DFT results

crystal & space group & system & method & remark & result & expt. \\
\hline
Ga6N2P3As & P3m1 & - & optPBE-vdW & - & average volume per atom 18.4 Å³ per atom & - \\
VMoNi8 & P4/m & - & SevenNet-0 (machine-learned potential) & - & E_form -0.18 eV/atom & - \\
In4Al3P5As2 & R3m & - & PET-MAD-S 1.6 (machine-learned potential) & - & average volume per atom 24.1 Å³ per atom & - \\
Ru2NbTa3 & Pm & - & DFT-LDA & - & electronic density of states near the Fermi level (within about 0.4 eV) 0.832 states/eV per atom & - \\
Ga4LaCa & F-43m & - & GGA-PBEsol & - & bulk modulus B_0 65 GPa & - \\
Co7Ti2 & C2/m & - & GGA-PBEsol & doubtful: it relaxed to a cell whose proportions differ from the given one's by over 8% & average volume per atom 11.4 Å³ per atom & - \\
orthorhombic VInO4 & - & +3% biaxial strain in the (001) plane & r²SCAN & - & average volume per atom 14.1 Å³ per atom & unstrained VInO4 (Cmcm): volume = 13.53 Å³/atom (diffraction) \\
InSbS3Se & P1 & - & r²SCAN & - & E_form -0.34 eV/atom & - \\
AlMoCo7Ta3 & P3m1 & - & EAM (force field) & without LO-TO splitting & top zone-centre optical mode 387 cm⁻¹ & - \\
C6H22Br4N2Sn & P-1 & at 1 GPa & rVV10 & - & average volume per atom 10.8 Å³ per atom & - \\
NaTlRuF6 & F-43m & - & GGA-PBEsol & - & E_form -1.96 eV/atom & - \\
Ga2LiSc2 & P4/mbm & - & GGA-PBEsol & - & average volume per atom 18.7 Å³ per atom & - \\